Relaxed structures from a DFT study of interstitial N in Sb2S3 (Pnma)

They can include metastable forms and reference structures, such as a clean host or a free molecule. Learned potentials proposed many of the starting structures, and made any amorphous part.

A periodic cell (NS36Sb24, charge +1), relaxed in r2SCAN+rVV10 with forces of up to 0.43 eV/Å left:
61
Lattice="0 0 -11.2231 0 -11.4668 0 -11.522 0 0" pbc="T T T"
Sb -7.74 -10.25 -11.202
S -1.212 -1.43 -10.572
Sb -5.826 -6.897 -10.477
Sb -2.013 -6.875 -10.451
Sb -9.655 -6.848 -10.464
N -2.764 -1.284 -10.422
S -9.585 -1.504 -10.058
S -5.884 -1.417 -10.139
S -9.683 -9.133 -9.494
S -1.973 -9.149 -9.473
S -5.844 -9.138 -9.437
Sb -3.911 -2.41 -8.992
Sb -7.675 -2.622 -8.876
S -7.762 -6.223 -8.7
S -3.895 -6.226 -8.702
S -0.056 -6.218 -8.705
Sb -11.362 -2.669 -8.665
S -0.032 -0.556 -7.367
S -3.817 -0.468 -7.387
S -7.689 -0.566 -7.334
Sb -3.88 -8.252 -7.195
Sb -7.721 -8.242 -7.184
Sb -0.035 -8.231 -7.167
S -1.911 -3.464 -6.56
S -9.6 -3.428 -6.551
S -5.732 -3.438 -6.599
S -5.801 -7.174 -5.911
S -1.959 -7.151 -5.908
S -9.642 -7.148 -5.882
Sb -9.537 -1.156 -5.551
Sb -5.748 -1.159 -5.643
Sb -1.914 -1.178 -5.602
Sb -3.856 -4.56 -4.922
Sb -11.495 -4.565 -4.839
Sb -7.652 -4.574 -4.755
S -7.783 -10.046 -4.542
S -3.921 -10.027 -4.544
S -0.095 -10.011 -4.542
S -7.676 -2.251 -3.873
S -3.849 -2.318 -3.865
S -0.013 -2.305 -3.811
Sb -5.844 -8.951 -3.273
Sb -9.688 -8.91 -3.303
Sb -2.017 -8.888 -3.307
S -1.933 -5.253 -3.129
S -5.766 -5.192 -3.066
S -9.588 -5.174 -3.033
Sb -1.962 -3.185 -1.817
S -5.826 -10.964 -1.744
S -9.684 -10.928 -1.726
S -1.987 -10.897 -1.747
Sb -5.762 -3.165 -1.542
Sb -9.591 -3.141 -1.522
S -7.736 -8.002 -0.991
S -3.923 -7.986 -1.004
S -0.055 -7.944 -1.042
S -7.665 -4.282 -0.263
S -3.827 -4.194 -0.307
S -0.058 -4.159 -0.313
Sb -3.887 -10.282 -0.03
Sb -0.04 -10.173 -0.027

A periodic cell (NS36Sb24, atomic moments summing to 0.7 μB), relaxed in r2SCAN+rVV10 with forces of up to 0.65 eV/Å left:
61
Lattice="0 0 -11.2231 0 -11.4668 0 -11.522 0 0" pbc="T T T"
Sb -9.594 -6.913 -10.478
Sb -5.745 -6.928 -10.475
Sb -1.917 -6.714 -10.315
S -1.942 -1.487 -10.176
S -9.615 -1.403 -10.157
S -5.788 -1.413 -10.154
S -9.676 -9.179 -9.486
S -5.705 -9.189 -9.469
S -1.904 -9.958 -9.446
N -1.879 -8.371 -8.977
Sb -11.518 -2.513 -8.871
Sb -7.695 -2.514 -8.887
Sb -3.878 -2.527 -8.867
S -7.684 -6.259 -8.739
S -11.435 -6.054 -8.661
S -3.913 -6.076 -8.658
S -7.693 -0.503 -7.363
S -3.865 -0.513 -7.35
Sb -0.085 -8.132 -7.288
S -11.505 -0.511 -7.341
Sb -7.676 -8.24 -7.152
Sb -3.753 -8.141 -7.246
S -9.597 -3.417 -6.594
S -5.763 -3.418 -6.608
S -1.916 -3.407 -6.605
S -9.564 -7.141 -5.891
S -5.756 -7.15 -5.897
S -1.911 -7.086 -5.865
Sb -9.596 -1.156 -5.6
Sb -5.772 -1.161 -5.609
Sb -1.926 -1.15 -5.602
Sb -11.506 -4.527 -4.843
Sb -7.676 -4.542 -4.846
Sb -3.829 -4.528 -4.843
S -3.87 -10.002 -4.555
S -7.702 -9.943 -4.585
S -0.02 -9.992 -4.541
S -7.68 -2.271 -3.858
S -3.839 -2.258 -3.864
S -0.005 -2.26 -3.86
Sb -5.768 -8.853 -3.362
Sb -9.64 -8.831 -3.367
Sb -1.942 -8.929 -3.244
S -9.591 -5.162 -3.092
S -5.748 -5.176 -3.093
S -1.915 -5.182 -3.099
S -1.934 -11.007 -1.798
S -9.541 -10.899 -1.847
S -5.832 -10.907 -1.835
Sb -5.751 -3.165 -1.566
Sb -1.902 -3.177 -1.569
Sb -9.57 -3.146 -1.562
S -7.681 -7.978 -0.98
S -0.127 -8.054 -0.875
S -3.711 -8.059 -0.831
S -11.482 -4.259 -0.321
S -7.662 -4.272 -0.302
S -3.832 -4.266 -0.312
Sb -11.485 -10.368 -0.083
Sb -7.687 -10.275 -0.08
Sb -3.882 -10.385 -0.049

A periodic cell (NS36Sb24, atomic moments summing to 0.7 μB), relaxed in r2SCAN+rVV10 with forces of up to 0.45 eV/Å left:
61
Lattice="0 0 -11.2231 0 -11.4668 0 -11.522 0 0" pbc="T T T"
Sb -7.676 -10.312 -11.194
Sb -3.871 -10.32 -11.22
S -8.256 -4.346 -11.126
Sb -1.949 -6.953 -10.462
Sb -5.817 -6.918 -10.468
Sb -9.659 -7.016 -10.436
S -5.767 -1.529 -10.204
S -1.935 -1.436 -10.197
S -9.603 -1.395 -10.144
S -5.754 -9.256 -9.455
S -1.932 -9.204 -9.465
S -9.63 -9.275 -9.436
Sb -3.84 -2.551 -8.901
Sb -0.005 -2.512 -8.922
Sb -7.706 -2.474 -8.786
S -7.689 -6.303 -8.727
S -0.016 -6.261 -8.709
S -3.836 -6.238 -8.717
S -7.648 -0.451 -7.357
S -3.826 -0.526 -7.404
S -0.003 -0.508 -7.4
Sb -11.505 -8.276 -7.159
Sb -7.652 -8.313 -7.18
Sb -3.824 -8.255 -7.198
S -9.565 -3.403 -6.654
S -5.734 -3.411 -6.63
S -1.887 -3.434 -6.629
S -9.563 -7.179 -5.931
S -5.749 -7.181 -5.936
S -1.897 -7.172 -5.909
Sb -1.912 -1.146 -5.672
Sb -5.717 -1.162 -5.577
Sb -9.568 -1.143 -5.621
Sb -3.812 -4.555 -4.882
Sb -11.506 -4.547 -4.905
Sb -7.645 -4.531 -4.885
S -7.707 -10.043 -4.553
S -3.873 -10.037 -4.563
S -0.017 -10.037 -4.574
S -11.494 -2.275 -3.925
S -7.655 -2.254 -3.921
S -3.833 -2.286 -3.9
Sb -9.631 -8.958 -3.283
Sb -5.779 -8.959 -3.264
Sb -1.948 -8.965 -3.267
S -1.869 -5.163 -3.154
S -5.716 -5.263 -3.149
S -9.542 -5.145 -3.113
S -9.611 -10.974 -1.766
S -5.777 -10.982 -1.759
S -1.927 -11.001 -1.788
Sb -9.66 -3.07 -1.695
Sb -1.855 -3.13 -1.616
Sb -5.624 -3.377 -1.453
S -7.691 -8.054 -0.992
S -3.826 -8.081 -1.039
S -0.017 -8.083 -1.021
S -11.48 -4.223 -0.383
S -3.63 -4.337 -0.332
N -6.688 -4.631 -0.151
Sb -0.027 -10.348 -0.03

A periodic cell (NS36Sb24, charge -1), relaxed in r2SCAN+rVV10 with forces of up to 0.16 eV/Å left:
61
Lattice="0 0 -11.2231 0 -11.4668 0 -11.522 0 0" pbc="T T T"
Sb -9.565 -6.969 -10.511
Sb -5.766 -6.959 -10.503
Sb -1.902 -6.963 -10.47
S -9.519 -1.292 -10.224
S -5.838 -1.301 -10.218
S -1.925 -1.54 -10.138
S -9.583 -9.231 -9.504
S -5.758 -9.229 -9.519
S -1.912 -9.219 -9.482
Sb -7.681 -2.436 -9.028
Sb -11.517 -2.63 -8.855
S -11.476 -6.327 -8.759
S -3.856 -6.309 -8.751
Sb -3.85 -2.647 -8.831
S -7.66 -6.29 -8.747
S -1.915 -3.86 -7.421
S -0.101 -0.688 -7.251
S -7.674 -0.514 -7.322
Sb -11.482 -8.307 -7.183
Sb -7.646 -8.278 -7.176
Sb -3.813 -8.291 -7.178
S -3.705 -0.689 -7.25
S -5.704 -3.455 -6.552
S -9.622 -3.462 -6.537
S -9.564 -7.165 -5.945
S -5.721 -7.161 -5.935
S -1.879 -7.198 -5.929
N -1.871 -3.313 -5.824
Sb -9.572 -1.199 -5.596
Sb -5.748 -1.197 -5.605
Sb -1.898 -1.229 -5.354
Sb -7.695 -4.581 -4.787
Sb -3.74 -4.475 -4.752
Sb -0.123 -4.453 -4.798
S -11.514 -10.007 -4.577
S -7.691 -9.998 -4.55
S -3.866 -10.003 -4.571
S -7.665 -2.297 -3.84
S -11.464 -2.251 -3.671
S -3.874 -2.252 -3.679
Sb -9.605 -8.911 -3.274
Sb -5.773 -8.905 -3.278
Sb -1.924 -8.946 -3.305
S -9.573 -5.21 -3.062
S -5.729 -5.198 -3.061
S -1.905 -5.211 -2.99
S -9.609 -10.966 -1.807
S -5.743 -10.959 -1.807
S -1.908 -10.983 -1.804
Sb -9.552 -3.21 -1.523
Sb -5.743 -3.195 -1.515
Sb -1.889 -3.172 -1.453
S -11.516 -8.065 -1.021
S -7.672 -8.058 -1.042
S -3.823 -8.069 -1.03
S -11.469 -4.333 -0.277
S -3.824 -4.312 -0.262
S -7.644 -4.32 -0.23
Sb -7.671 -10.375 -0.021
Sb -11.5 -10.336 -0.041
Sb -3.85 -10.332 -0.041

A periodic cell (NS36Sb24, charge -1), relaxed in r2SCAN+rVV10 with forces of up to 0.10 eV/Å left:
61
Lattice="0 0 -11.2231 0 -11.4668 0 -11.522 0 0" pbc="T T T"
N -0.704 -3.637 -11.164
Sb -5.742 -6.935 -10.455
Sb -1.887 -6.921 -10.467
Sb -9.563 -6.982 -10.404
S -9.698 -1.591 -10.355
S -5.84 -1.458 -10.157
S -2.078 -1.31 -10.135
S -5.721 -9.206 -9.476
S -1.886 -9.18 -9.49
S -9.55 -9.268 -9.42
Sb -0.164 -2.759 -9.268
Sb -7.779 -2.546 -8.889
Sb -3.992 -2.54 -8.802
S -11.469 -6.289 -8.711
S -7.618 -6.278 -8.676
S -3.792 -6.274 -8.713
S -0.021 -0.584 -7.466
S -7.797 -0.506 -7.483
S -3.856 -0.486 -7.402
Sb -11.455 -8.326 -7.166
Sb -7.603 -8.318 -7.164
Sb -3.765 -8.289 -7.171
S -5.769 -3.375 -6.769
S -9.619 -3.474 -6.613
S -1.929 -3.457 -6.596
S -9.533 -7.214 -5.935
S -5.679 -7.199 -5.915
S -1.848 -7.173 -5.92
Sb -9.709 -1.152 -5.746
Sb -1.874 -1.157 -5.713
Sb -5.781 -1.184 -5.626
Sb -7.73 -4.525 -4.984
Sb -0.084 -4.497 -4.787
Sb -3.777 -4.548 -4.742
S -11.51 -9.998 -4.553
S -7.673 -10.035 -4.552
S -3.816 -10.018 -4.543
S -7.648 -2.295 -3.95
S -3.925 -2.204 -3.988
S -0.007 -2.215 -3.891
Sb -9.581 -8.923 -3.268
Sb -5.756 -8.93 -3.291
Sb -1.906 -8.885 -3.296
S -9.49 -5.238 -3.227
S -5.727 -5.217 -3.119
S -1.938 -5.003 -2.995
S -9.565 -10.971 -1.781
S -5.716 -10.97 -1.777
S -1.874 -10.918 -1.78
Sb -9.427 -3.256 -1.628
Sb -5.752 -3.236 -1.6
Sb -2.154 -2.847 -1.184
S -11.452 -8.071 -0.983
S -7.625 -8.079 -0.999
S -3.802 -8.012 -1.013
S -11.149 -4.724 -0.59
S -7.585 -4.371 -0.345
S -3.941 -4.301 -0.218
Sb -11.452 -10.337 -0.018
Sb -7.619 -10.341 -0.014
Sb -3.794 -10.278 -0.026

A periodic cell (NS36Sb24, charge -3), relaxed in r2SCAN+rVV10 with forces of up to 0.13 eV/Å left:
61
Lattice="0 0 -11.2231 0 -11.4668 0 -11.522 0 0" pbc="T T T"
Sb -11.457 -10.203 -11.201
Sb -7.704 -10.207 -11.206
Sb -5.689 -6.997 -10.601
Sb -1.979 -7.001 -10.622
Sb -9.591 -6.69 -10.445
S -6.186 -1.454 -10.16
S -1.471 -1.386 -10.207
S -9.607 -1.503 -9.959
Sb -3.807 -2.336 -9.56
S -9.592 -9.171 -9.531
S -5.808 -9.169 -9.459
S -1.837 -9.16 -9.445
S -3.829 -6.282 -8.786
Sb -7.787 -2.752 -8.77
Sb -11.451 -2.722 -8.794
S -7.685 -6.259 -8.702
S -11.471 -6.237 -8.694
S -3.856 -0.522 -7.585
Sb -11.462 -8.278 -7.257
Sb -3.805 -8.317 -7.317
S -7.677 -0.595 -7.342
S -0.058 -0.588 -7.323
Sb -7.666 -8.293 -7.249
S -5.688 -3.519 -6.558
S -2.008 -3.53 -6.562
S -9.626 -3.436 -6.562
S -5.724 -7.232 -5.973
S -1.891 -7.234 -5.976
S -9.55 -7.208 -5.887
Sb -5.794 -1.217 -5.782
Sb -1.976 -1.218 -5.804
Sb -9.635 -1.25 -5.45
Sb -7.594 -4.57 -4.747
Sb -0.12 -4.568 -4.733
S -3.863 -10.003 -4.609
S -0.024 -10.024 -4.556
S -7.68 -10.031 -4.549
Sb -3.857 -4.655 -4.519
S -7.668 -2.234 -3.918
S -0.054 -2.242 -3.883
S -3.852 -2.35 -3.573
Sb -1.955 -8.862 -3.377
Sb -5.757 -8.848 -3.39
Sb -9.616 -8.916 -3.323
S -9.601 -5.173 -3.024
S -5.854 -5.206 -3.001
S -1.87 -5.22 -2.997
S -5.779 -10.962 -1.88
S -1.884 -10.981 -1.885
S -9.589 -10.943 -1.77
Sb -9.601 -3.296 -1.316
Sb -5.534 -2.705 -1.271
Sb -2.171 -2.675 -1.342
S -7.649 -8.005 -1.075
S -0.012 -8.003 -1.085
S -3.822 -8.028 -1.039
S -3.837 -4.41 -0.425
N -3.847 -1.57 -0.426
Sb -3.831 -10.818 -0.286
S -11.403 -4.397 -0.088
S -7.787 -4.393 -0.069

A periodic cell (NS36Sb24, charge -1), relaxed in r2SCAN+rVV10 with forces of up to 0.41 eV/Å left:
61
Lattice="0 0 -11.2231 0 -11.4668 0 -11.522 0 0" pbc="T T T"
Sb -3.858 -10.387 -11.163
Sb -0.01 -10.388 -11.184
Sb -9.593 -6.928 -10.497
Sb -5.755 -6.935 -10.5
Sb -1.912 -6.699 -10.308
S -1.942 -1.476 -10.155
S -9.605 -1.427 -10.139
S -5.799 -1.425 -10.138
S -9.676 -9.166 -9.47
S -5.708 -9.172 -9.468
S -1.916 -9.923 -9.399
N -1.889 -8.289 -8.925
Sb -11.518 -2.526 -8.86
Sb -7.695 -2.548 -8.88
Sb -3.885 -2.533 -8.858
S -7.685 -6.237 -8.773
S -11.394 -6 -8.684
S -3.953 -6.016 -8.691
Sb -0.124 -8.099 -7.367
S -7.691 -0.529 -7.359
Sb -3.712 -8.1 -7.335
S -11.498 -0.524 -7.33
S -3.873 -0.523 -7.337
Sb -7.672 -8.188 -7.124
S -9.601 -3.427 -6.583
S -5.758 -3.426 -6.596
S -1.919 -3.416 -6.598
S -9.549 -7.106 -5.882
S -5.761 -7.105 -5.9
S -1.916 -7.058 -5.89
Sb -9.589 -1.163 -5.592
Sb -5.776 -1.165 -5.598
Sb -1.926 -1.154 -5.596
Sb -7.677 -4.581 -4.84
Sb -11.504 -4.548 -4.844
Sb -3.833 -4.549 -4.844
S -3.85 -10.016 -4.577
S -0.03 -10.002 -4.569
S -7.687 -9.925 -4.633
S -3.839 -2.271 -3.86
S -0.006 -2.271 -3.86
S -7.677 -2.29 -3.848
Sb -9.638 -8.884 -3.363
Sb -5.751 -8.888 -3.375
Sb -1.939 -8.975 -3.224
S -9.594 -5.166 -3.081
S -5.746 -5.178 -3.082
S -1.914 -5.181 -3.09
S -9.537 -10.934 -1.884
S -5.831 -10.924 -1.863
S -1.937 -11.011 -1.774
Sb -1.901 -3.161 -1.583
Sb -9.564 -3.13 -1.574
Sb -5.753 -3.147 -1.582
S -7.687 -7.996 -1.031
S -3.696 -8.074 -0.796
S -0.144 -8.086 -0.833
S -7.662 -4.257 -0.313
S -11.482 -4.238 -0.328
S -3.832 -4.24 -0.321
Sb -7.694 -10.312 -0.182

A periodic cell (NS36Sb24, charge +5), relaxed in r2SCAN+rVV10 with forces of up to 0.31 eV/Å left:
61
Lattice="0 0 -11.2231 0 -11.4668 0 -11.522 0 0" pbc="T T T"
Sb -1.889 -6.967 -10.625
Sb -9.588 -6.845 -10.577
Sb -5.706 -6.845 -10.557
N -7.649 -0.552 -10.551
S -6.203 -1.23 -10.226
S -1.972 -1.641 -10.027
S -9.082 -1.044 -10
S -9.401 -9.223 -9.759
S -5.902 -9.228 -9.75
S -1.91 -9.21 -9.56
S -11.454 -6.336 -8.824
S -3.869 -6.315 -8.812
S -7.656 -6.226 -8.785
Sb -3.778 -2.718 -8.612
Sb -0.165 -2.75 -8.634
Sb -7.684 -2.955 -8.31
S -11.449 -0.589 -7.441
S -3.982 -0.559 -7.405
Sb -3.829 -8.313 -7.263
S -7.678 -0.665 -7.296
Sb -11.481 -8.321 -7.246
Sb -7.649 -8.24 -7.197
S -1.967 -3.442 -6.919
S -9.583 -3.518 -6.603
S -5.815 -3.509 -6.572
S -1.89 -7.254 -6.045
S -9.588 -7.172 -5.947
S -5.707 -7.176 -5.939
Sb -9.665 -1.196 -5.579
Sb -1.96 -1.145 -5.634
Sb -5.759 -1.182 -5.543
Sb -7.705 -4.657 -4.792
S -7.685 -10.018 -4.692
S -11.516 -10.15 -4.647
S -3.841 -10.141 -4.628
Sb -3.81 -4.755 -4.599
Sb -0.083 -4.751 -4.62
S -3.755 -2.353 -4.001
S -0.12 -2.35 -4.009
S -7.71 -2.381 -3.827
Sb -9.61 -8.924 -3.464
Sb -5.755 -8.91 -3.451
Sb -1.916 -9.043 -3.347
S -9.68 -5.227 -3.038
S -5.745 -5.24 -3.021
S -1.939 -5.246 -2.909
S -1.892 -11.029 -1.809
S -9.487 -10.928 -1.792
S -5.845 -10.925 -1.812
Sb -9.647 -3.109 -1.651
Sb -5.802 -3.124 -1.632
S -7.657 -7.762 -1.374
Sb -1.952 -3.061 -1.288
S -11.52 -8.056 -1.074
S -3.807 -8.059 -1.095
Sb -7.653 -9.938 -0.35
S -11.477 -4.208 -0.264
S -3.933 -4.222 -0.256
S -7.732 -4.085 -0.345
Sb -11.52 -10.313 -0.062
Sb -3.808 -10.304 -0.06

A periodic cell (NS36Sb24, charge +3), relaxed in r2SCAN+rVV10 with forces of up to 0.19 eV/Å left:
61
Lattice="0 0 -11.2231 0 -11.4668 0 -11.522 0 0" pbc="T T T"
Sb -11.464 -10.299 -11.157
Sb -3.803 -10.293 -11.115
Sb -1.832 -6.929 -10.486
Sb -9.469 -6.877 -10.402
Sb -5.689 -6.884 -10.42
S -5.762 -1.476 -10.268
S -9.636 -1.505 -10.184
S -1.946 -1.537 -10.241
S -1.843 -9.199 -9.475
S -9.614 -9.117 -9.292
S -5.605 -9.116 -9.323
Sb -7.692 -2.553 -8.997
Sb -3.913 -2.555 -8.877
Sb -11.462 -2.636 -8.78
S -11.49 -6.218 -8.68
S -7.601 -6.224 -8.684
S -3.721 -6.204 -8.704
S -7.663 -0.518 -7.453
S -3.852 -0.517 -7.448
S -0.079 -0.533 -7.444
Sb -11.285 -8.296 -7.34
Sb -3.845 -8.25 -7.279
Sb -7.56 -8.283 -7.141
S -9.607 -3.366 -6.752
S -5.815 -3.406 -6.672
S -1.982 -3.453 -6.644
S -9.498 -7.229 -5.928
S -5.656 -7.152 -5.909
S -1.841 -7.05 -5.843
Sb -9.66 -1.136 -5.665
Sb -5.854 -1.064 -5.686
Sb -1.957 -1.181 -5.635
Sb -4.138 -4.341 -5.083
Sb -11.455 -4.527 -4.934
Sb -7.785 -4.56 -4.798
S -7.613 -10.029 -4.586
S -11.48 -10.032 -4.52
S -3.784 -10.017 -4.491
S -11.519 -2.269 -3.963
S -2.355 -6.281 -3.879
S -3.861 -2.253 -3.884
S -7.736 -2.234 -3.949
N -1.384 -5.231 -3.381
Sb -9.547 -8.946 -3.299
Sb -5.712 -8.921 -3.288
S -5.841 -5.162 -3.203
Sb -1.843 -9.111 -3.131
S -9.621 -5.198 -3.121
S -9.502 -10.983 -1.757
S -5.732 -10.954 -1.747
S -1.865 -11.059 -1.646
Sb -5.731 -3.158 -1.616
Sb -9.614 -3.179 -1.548
Sb -1.867 -2.989 -1.187
S -11.457 -8.08 -1.019
S -3.782 -8.073 -0.983
S -7.629 -8.03 -0.86
S -3.773 -4.408 -0.494
S -7.663 -4.291 -0.361
S -11.512 -4.379 -0.32
Sb -7.615 -10.382 -0.115

A periodic cell (NS36Sb24, charge +3), relaxed in r2SCAN+rVV10 with forces of up to 0.63 eV/Å left:
61
Lattice="0 0 -11.2231 0 -11.4668 0 -11.522 0 0" pbc="T T T"
Sb -7.686 -10.132 -10.855
Sb -9.605 -6.837 -10.468
Sb -5.765 -6.797 -10.395
Sb -1.9 -6.803 -10.259
S -9.555 -1.403 -10.185
S -5.718 -1.395 -10.205
S -1.88 -1.361 -10.203
S -1.992 -9.267 -9.628
S -9.538 -9.168 -9.443
S -5.699 -9.105 -9.411
Sb -11.468 -2.493 -8.935
Sb -7.616 -2.504 -8.929
Sb -3.798 -2.48 -8.945
S -11.513 -6.423 -8.657
S -7.663 -6.208 -8.679
S -3.753 -6.277 -8.6
S -7.613 -0.512 -7.367
Sb -7.591 -8.264 -7.271
S -11.468 -0.533 -7.337
S -3.778 -0.506 -7.341
Sb -3.776 -8.34 -7.02
Sb -11.459 -8.481 -6.908
S -9.54 -3.489 -6.654
S -5.69 -3.486 -6.651
S -1.852 -3.449 -6.584
S -9.519 -7.308 -5.878
S -5.71 -7.193 -5.915
S -1.817 -7.187 -5.842
Sb -5.667 -1.234 -5.684
Sb -9.541 -1.246 -5.638
Sb -1.847 -1.206 -5.57
Sb -11.448 -4.579 -4.876
Sb -7.613 -4.649 -4.902
Sb -3.733 -4.551 -4.873
S -11.494 -9.941 -4.452
S -7.599 -10.096 -4.363
S -3.856 -9.869 -4.403
S -7.642 -2.431 -3.897
S -11.446 -2.333 -3.845
S -3.776 -2.315 -3.841
Sb -1.899 -8.773 -3.273
Sb -5.556 -8.508 -3.063
S -9.533 -5.291 -3.113
S -5.685 -5.234 -3.115
S -1.845 -5.232 -3.11
Sb -9.695 -8.82 -3.008
S -6.991 -11.202 -2.732
N -5.896 -10.402 -1.983
S -1.864 -10.903 -1.784
S -9.507 -10.938 -1.684
Sb -9.517 -3.28 -1.601
Sb -5.687 -3.248 -1.562
Sb -1.838 -3.233 -1.593
S -3.881 -8.013 -1.122
S -11.407 -8.063 -1.046
S -7.625 -7.974 -0.889
S -11.439 -4.326 -0.284
S -7.589 -4.341 -0.269
S -3.756 -4.302 -0.278
Sb -3.701 -10.255 -0.029
Sb -0.038 -10.349 -0.031

A periodic cell (NS36Sb24, charge +1), relaxed in r2SCAN+rVV10 with forces of up to 0.38 eV/Å left:
61
Lattice="0 0 -11.2231 0 -11.4668 0 -11.522 0 0" pbc="T T T"
Sb -9.536 -6.934 -10.495
Sb -5.682 -6.868 -10.484
Sb -1.833 -6.883 -10.487
S -9.914 -1.491 -10.077
S -2.052 -1.386 -10.15
S -5.682 -1.23 -10.029
S -9.556 -9.179 -9.479
S -5.695 -9.132 -9.51
S -1.89 -9.15 -9.489
Sb -8.246 -3.111 -9.157
N -7.017 -1.418 -9.026
Sb -3.876 -2.577 -8.88
Sb -0.266 -2.635 -8.936
S -7.613 -6.279 -8.726
S -11.46 -6.246 -8.728
S -3.795 -6.208 -8.729
S -7.369 -0.444 -7.688
S -3.837 -0.561 -7.29
S -0.171 -0.611 -7.304
Sb -11.462 -8.259 -7.202
Sb -7.616 -8.286 -7.181
Sb -3.778 -8.218 -7.194
S -9.679 -3.492 -6.558
S -5.833 -3.47 -6.565
S -1.992 -3.481 -6.42
S -9.541 -7.177 -5.923
S -5.713 -7.154 -5.91
S -1.844 -7.143 -5.919
Sb -5.868 -1.165 -5.696
Sb -9.834 -1.251 -5.584
Sb -2.05 -1.144 -5.56
Sb -7.72 -4.56 -4.785
Sb -3.873 -4.563 -4.816
Sb -0.056 -4.604 -4.8
S -11.494 -10.059 -4.591
S -7.67 -10.063 -4.619
S -3.813 -10.005 -4.575
S -11.465 -2.255 -3.859
S -7.75 -2.304 -3.78
S -3.911 -2.32 -3.75
Sb -9.575 -8.963 -3.345
Sb -5.754 -8.934 -3.342
Sb -1.89 -8.934 -3.294
S -9.629 -5.213 -2.997
S -5.833 -5.17 -2.997
S -1.926 -5.183 -3.042
S -9.566 -10.966 -1.77
S -5.728 -10.937 -1.797
S -1.874 -10.945 -1.78
Sb -5.708 -3.019 -1.777
Sb -9.687 -3.131 -1.628
Sb -1.951 -3.156 -1.517
S -3.788 -7.978 -1.067
S -11.473 -8.008 -1.016
S -7.645 -8.024 -1.038
S -0.058 -4.29 -0.257
S -3.881 -4.155 -0.293
S -7.681 -4.074 -0.248
Sb -7.628 -10.274 -0.064
Sb -11.489 -10.27 -0.031
Sb -3.792 -10.215 -0.027

A periodic cell (NS36Sb24, charge +1), relaxed in r2SCAN+rVV10 with forces of up to 0.31 eV/Å left:
61
Lattice="0 0 -11.2231 0 -11.4668 0 -11.522 0 0" pbc="T T T"
Sb -7.592 -10.274 -11.158
Sb -0.057 -10.293 -11.152
Sb -9.583 -6.92 -10.526
Sb -5.732 -6.873 -10.486
Sb -1.897 -6.877 -10.466
S -5.756 -1.44 -10.143
S -1.938 -1.436 -10.137
S -9.58 -1.216 -10.015
S -9.592 -9.145 -9.444
S -5.715 -9.129 -9.449
S -1.921 -9.127 -9.41
Sb -0.095 -2.576 -8.871
Sb -3.844 -2.544 -8.855
Sb -7.567 -2.583 -8.825
S -11.495 -6.253 -8.708
S -7.668 -6.258 -8.715
S -3.826 -6.226 -8.719
S -11.498 -0.542 -7.367
S -7.674 -0.543 -7.358
S -3.83 -0.508 -7.359
Sb -7.547 -8.333 -7.329
Sb -0.081 -8.348 -7.348
Sb -3.807 -8.254 -7.176
S -9.575 -3.472 -6.605
S -5.732 -3.416 -6.647
S -1.915 -3.426 -6.646
S -9.56 -7.238 -6.023
S -5.738 -7.184 -5.926
S -1.882 -7.194 -5.923
Sb -9.589 -1.212 -5.601
Sb -5.723 -1.174 -5.607
Sb -1.907 -1.182 -5.615
Sb -11.472 -4.592 -4.869
Sb -7.656 -4.601 -4.843
Sb -3.801 -4.563 -4.804
S -11.49 -10.031 -4.535
S -7.735 -10.036 -4.506
S -3.851 -10.013 -4.529
S -11.52 -2.313 -3.881
S -7.644 -2.317 -3.867
S -3.819 -2.28 -3.878
Sb -9.611 -8.522 -3.795
Sb -5.785 -8.896 -3.308
Sb -1.902 -8.906 -3.309
S -9.58 -5.432 -3.229
S -5.739 -5.202 -3.069
S -1.887 -5.205 -3.08
S -1.9 -10.951 -1.771
S -5.753 -10.94 -1.764
Sb -9.57 -3.184 -1.702
Sb -5.743 -3.181 -1.532
Sb -1.89 -3.179 -1.547
S -9.589 -11.338 -1.399
S -11.473 -8.082 -0.984
S -7.695 -8.062 -0.993
S -3.82 -8.018 -0.998
N -9.496 -1.353 -0.476
S -3.805 -4.294 -0.288
S -11.457 -4.187 -0.269
S -7.702 -4.221 -0.287
Sb -3.826 -10.317 -0.104

A periodic cell (NS36Sb24, atomic moments summing to 0.7 μB), relaxed in r2SCAN+rVV10 with forces of up to 0.46 eV/Å left:
61
Lattice="0 0 -11.2231 0 -11.4668 0 -11.522 0 0" pbc="T T T"
Sb -5.801 -6.965 -10.498
Sb -1.954 -6.973 -10.509
Sb -9.634 -6.747 -10.515
S -9.61 -1.432 -10.156
S -5.76 -1.436 -10.172
S -1.925 -1.431 -10.183
S -9.65 -9.16 -9.72
S -5.845 -9.25 -9.561
S -1.914 -9.26 -9.564
Sb -11.518 -2.556 -8.922
Sb -7.682 -2.545 -8.899
Sb -3.839 -2.544 -8.911
S -11.479 -6.314 -8.752
S -7.784 -6.305 -8.766
S -3.87 -6.279 -8.785
N -9.625 -9.136 -8.098
S -7.659 -0.531 -7.388
S -3.823 -0.535 -7.389
S -0.011 -0.548 -7.392
Sb -7.827 -8.327 -7.167
Sb -11.405 -8.312 -7.127
Sb -3.853 -8.215 -7.089
S -1.903 -3.459 -6.608
S -9.583 -3.429 -6.628
S -5.738 -3.45 -6.623
S -5.686 -7.076 -5.869
S -1.998 -7.077 -5.881
S -9.601 -7.151 -5.813
Sb -9.587 -1.158 -5.667
Sb -5.728 -1.187 -5.628
Sb -1.912 -1.189 -5.632
Sb -3.787 -4.578 -4.868
Sb -11.477 -4.535 -4.843
Sb -7.616 -4.537 -4.838
S -7.713 -9.99 -4.618
S -3.89 -10.007 -4.627
S -0.066 -9.987 -4.617
S -11.496 -2.271 -3.872
S -7.664 -2.268 -3.876
S -3.829 -2.28 -3.885
Sb -1.974 -8.86 -3.383
Sb -5.806 -8.836 -3.425
Sb -9.643 -8.935 -3.245
S -9.565 -5.18 -3.09
S -5.734 -5.178 -3.094
S -1.888 -5.182 -3.102
S -9.636 -11.041 -1.889
S -2.019 -10.957 -1.883
S -5.757 -10.945 -1.897
Sb -9.562 -3.159 -1.581
Sb -5.707 -3.156 -1.582
Sb -1.902 -3.156 -1.585
S -7.735 -8.096 -1.106
S -0.032 -8.103 -1.099
S -3.876 -8.026 -1.009
S -11.501 -4.257 -0.332
S -7.623 -4.258 -0.326
S -3.798 -4.284 -0.322
Sb -7.637 -10.408 -0.225
Sb -0.188 -10.403 -0.17
Sb -3.926 -10.3 -0.028
